Calculated properties

1. TaNbW4 [C2/m]: DFT-PBEsol volume 16 Å³/atom
2. HgSnBi₂ [Pm3̄m, no. 221]: PET-OMat-S (machine-learned potential) volume 30 Å³/atom
3. ordered NaIn₀.₅Al₀.₅Se₂ [I4̄, no. 82]: AM05 volume 29 Å³/atom
4. TiIrCoRu [F-43m]: DFT-r2SCAN volume 14 Å³/atom
5. TaWCo₆ [I4mm, no. 107]: DFT-r2SCAN volume 12 Å³/atom
6. NiCu6In [P-6m2]: PET-OMat-S (machine-learned potential) volume 13 Å³/atom
7. Ti2Ir [Fd-3m], +2.4% biaxial strain in the (111) plane: PET-OMAD-S (machine-learned potential) volume 16 Å³/atom
8. cinnabar (HgS) [P3221], -0.75% biaxial strain in the (11-20) plane: rev-vdW-DF2 volume 24 Å³/atom; vs experimental value: unstrained HgS (P3221): volume 23.55 Å³/atom (diffraction)